{"compound": "Co6Zn2CdSi3", "space_group": "Cmmm, No. 65", "method": "GGA-PBEsol", "formation energy from the elements [eV/atom]": -0.37}
{"compound": "Ba3Sc2Cu2O5S2", "space_group": "I4/mmm", "system": "+1% biaxial strain in the (110) plane", "method": "MACE-MPA-0 (machine-learned potential)", "ΔE vs. the undeformed cell [meV atom⁻¹]": 1.612, "mean biaxial stress (tension positive) [GPa]": 1.507}
{"compound": "HgCN2 (mercuric cyanamide)", "space_group": "P2_1/c, No. 14", "system": "-1% biaxial strain parallel to (001)", "method": "rev-vdW-DF2", "strong-absorption edge at α = 10 × 10⁴ cm⁻¹ [eV]": 2.873, "reflectance at 589 nm [%]": 19.81, "index of refraction at 589 nm": 2.604, "589 nm extinction coefficient": 0.016, "index of refraction at 193 nm": 2.079, "193 nm extinction coefficient": 1.265}
{"compound": "Cd2Zn4Se3Te3", "space_group": "P3m1, No. 156", "method": "Stillinger-Weber (force field)", "elastic stiffness constant C44 [GPa]": 22.68, "ν_VRH": 0.311, "aggregate compressional wave velocity V_P [km s⁻¹]": 4.046, "isotropic aggregate V_S [km s⁻¹]": 2.117, "Debye temperature derived from elastic moduli [K]": 234.9}
{"compound": "TaW3S4Se4", "space_group": "Imm2, No. 44", "system": "-2.4% biaxial strain parallel to (010)", "method": "r²SCAN+D3(BJ)", "volume per atom [Å³/atom]": 18.9}
{"compound": "Sc2InSe", "space_group": "R3m, No. 160", "system": "at the lattice parameters of Sc2InS", "method": "GGA-PBEsol", "average DOS within approximately ±0.2 eV of the Fermi level [states/eV per atom]": 0.597, "Fermi-surface average of v_F [10⁵ m/s]": 3.648}
{"compound": "Ru3Ge", "space_group": "Fm-3m, No. 225", "method": "MACE-MPA-0 (machine-learned potential)", "remark": "doubtful: the cell is unstable against strain in DFT", "elastic stiffness constant C11 [GPa]": 248.6, "elastic stiffness constant C12 [GPa]": 298.5, "elastic stiffness constant C44 [GPa]": 81.51}
{"compound": "YGaO3", "space_group": "R3c, No. 161", "method": "GGA-PBEsol", "formation energy from the elements [eV/atom]": -2.80}
{"compound": "Sr2Cd3GaSn4", "space_group": "P-4m2, No. 115", "method": "GGA-PBEsol", "remark": "doubtful", "average DOS within approximately ±0.2 eV of the Fermi level [states/eV per atom]": 0.270}
{"compound": "TbAuCu4", "space_group": "F-43m, No. 216", "system": "at the lattice parameters of UAuCu4", "method": "GGA-PBEsol", "spin polarization near E_F [%]": -69.42}
{"compound": "Ca2SnO4 (dicalcium stannate)", "space_group": "Pnma, No. 62", "method": "MACE-MPA-0 (machine-learned potential)", "volume per atom [Å³/atom]": 16.0, "experiment": "Ca2SnO4 (Pbam): volume = 13.02 Å³/atom (diffraction)"}
{"compound": "Ti4N3", "space_group": "I4/mmm, No. 139", "method": "r²SCAN", "lattice parameter a [Å]": 4.215, "unit-cell edge length c [Å]": 8.513, "mass per unit volume [g cm⁻³]": 5.128, "mean nearest-neighbour (NN) spacing [Å]": 2.064}